First-principles data

formula  symmetry  case  method  remark  result  experiment
cubic GaCoRuTa  F$\bar{4}$3m, no. 216  under biaxial strain of +1% in the (111) plane  PBEsol+SOC  -  DOS within ~0.2 eV of E$_{F}$ 0.539 states/eV per atom; largest local magnetic moment (spin contribution) 0.793 μ_B; max. abs. orbital moment on a single atom 0.039 μ_B  -
monoclinic Tl$_{5}$Br$_{4}$I  C2/m, no. 12  under biaxial strain of +3% in the (001) plane  GLLB-SC  -  computed band-gap energy 3.70 eV  -
Cr3PtAu4  P2/m  -  r2SCAN meta-GGA  -  atomic volume 16.3 Å3/atom  -
rhombohedral AgYSe$_{2}$  R$\bar{3}$m, no. 166  -  WC  doubtful  directionally averaged hole effective mass (harmonic mean) 0.297 m_0  -
CsLaTa2O6  Fm-3m  -  MACE-MPA-0 (machine-learned potential)  -  polycrystalline longitudinal sound velocity 5.484 km/s; aggregate shear-wave velocity V$_{S}$ 2.695 km/s; elastic Debye temperature θ$_{D}$ 375.7 K  -
AgTeS2  Pmn21  -  r2SCAN meta-GGA  -  E$_{f}$ -0.03 eV per atom  -
hexagonal SnAuSc  P$\bar{6}$2m, no. 189  -  BLYP  -  E$_{f}$ -0.48 eV per atom  -
orthorhombic titanium orthosilicate (TiSiO$_{4}$)  Cmmm, no. 65  -  r2SCAN meta-GGA  -  atomic volume 9.1 Å3/atom  -
InB3N4  Amm2  +1.5% biaxial strain in the (010) plane  GFN1-xTB (tight binding)  doubtful: it relaxed to a cell whose proportions differ from the given one's by over 8%  total energy per atom referenced to zero strain 7.571 meV per atom; average in-plane stress (tensile positive) 6.598 GPa  -
tetragonal AuAgCo$_{4}$Y$_{6}$  I4/mmm, no. 139  -  PBEsol+SOC  -  DOS within ~0.4 eV of E$_{F}$ 0.675 states/eV per atom; largest local magnetic moment (spin contribution) 0.603 μ_B; max. abs. orbital moment on a single atom 0.051 μ_B  -
bcc molybdenum  -  +1.2% axial strain in the [001] direction  r²SCAN+rVV10  -  atomic volume 15.7 Å3/atom  unstrained Mo (Im-3m): volume = 15.58 Å³/atom (diffraction)
tetragonal Cd$_{3}$SnSe$_{4}$  I4/mmm, no. 139  under biaxial strain of -2% in the (001) plane  r2SCAN meta-GGA  -  unit-cell parameter a 5.667 Å; unit cell dimension c 11.64 Å; crystal density 6.860 g/cc; average nearest-neighbor distance 2.834 Å; d$_{min}$(Cd–first shell) 2.833 Å; maximum distance from Cd to its first-shell neighbors 2.909 Å  -